When CsErO2 [R-3m] is calculated with HSE, the highest spin moment of any atom is 2.970 μB. When ordered AuAl₀.₅In₀.₅O₂ [No. 166] is calculated with r²SCAN, the elastic stiffness constant C33 is 439.4 GPa, the elastic stiffness constant C44 is 23.67 GPa, the Poisson's ratio (Voigt–Reuss–Hill average) is 0.365, the longitudinal wave velocity of the polycrystalline aggregate is 4.825 km/s, the vt (polycrystal) is 2.223 km/s and the elastic-constant Debye temperature TD is 318.3 K. We ran GGA-PBEsol on Mn₂NiGa₃ [No. 123] and found that its density of electronic states g(E) within roughly 0.2 eV on either side of the Fermi level is 0.478 states/eV per atom, its spin polarization near the Fermi level is -20.34 %, its highest spin moment of any atom is 2.333 μB, its magnetocrystalline anisotropy per atom (positive favours an easy axis over an easy plane) is 0.137 meV atom⁻¹, its MAE density (easy axis if positive) is 1.769 MJ/m³ and its orbital contribution to the magnetic moment of the most magnetic element is 0.020 μB. When Mg2Hg2SSe3 [R3m] (+1.5% uniaxial strain along [1-100]) is calculated with HSE, the unit-cell parameter a is 4.286 Å, the c is 41.31 Å, the mass per unit volume is 5.510 g/cc, the mean nearest-neighbour distance is 2.569 Å, the shortest Se–neighbor distance in the first coordination shell is 2.579 Å and the largest Se–ligand distance in the first coordination shell is 2.674 Å. We ran r²SCAN+D3(BJ)-ATM on C₁₀H₆Se₂ [No. 2] (at 0.5 GPa) and found that its volume per atom is 11.3 Å³/atom. Measurements on C10H6Se2 (P-1) at ambient pressure find a volume of 12.25 Å³/atom (298 K, diffraction). We ran r²SCAN on SrPtCuZn [No. 160] and found that its mass per unit volume is 7.971 g/cc, its mean nearest-neighbour distance is 2.640 Å, its unit-cell parameter a is 4.338 Å, its c is 15.79 Å and its mean distance between the platinum site and the 6 closest atoms is 2.574 Å. We ran HSE12s on InGa₆N₄As₃ [No. 160] and found that its volume per atom is 16.4 Å³/atom. We ran TPSS on VTe3 [Cmcm] (at 1 GPa) and found that its density of electronic states g(E) within roughly 0.2 eV on either side of the Fermi level is 0.495 states/eV per atom. When a two-dimensional (2D) nanosheet of ordered Sb₂S₁.₅Se₁.₅ (+1% in-plane biaxial strain) is calculated with PET-MAD-S 1.6+D3(BJ) (machine-learned potential), the strain energy is 0.892 meV atom⁻¹ and the mean normal membrane stress (tension positive) is 0.387 N/m. We ran CAM-B3LYP on LiNbO3-type ZnTiO₃ and found that its theoretical VBM–CBM gap is 7.73 eV. As measured, ZnTiO3 (R-3) has a band gap of 3.06 eV. We ran GGA-PBEsol on Fe₄CuPd₂Ni [No. 123] and found that its total magnetic moment per atom is 1.53 Bohr magnetons per atom. When Ag2CuAl [P4/mmm] is calculated with WC, the density of electronic states g(E) within roughly 0.2 eV on either side of the Fermi level is 0.292 states/eV per atom and the average Fermi velocity is 11.29 10⁵ m/s. When CaAg₂S₂ [No. 164] (at 5 GPa) is calculated with HSE, the theoretical VBM–CBM gap is 1.99 eV. We ran PET-OMat-S (machine-learned potential) on Ti₄NiCu₃ [No. 25] and found that its volume per atom is 14.1 Å³/atom. When CdI2-type NiO₂ (uniaxially strained by -1.6% along [11̄00]) is calculated with HSE06+D3, the theoretical VBM–CBM gap is 2.69 eV. When MgCN₂ [No. 166] (uniaxially strained by -1% along [0001]) is calculated with r²SCAN+rVV10, the volume per atom is 10.7 Å³/atom.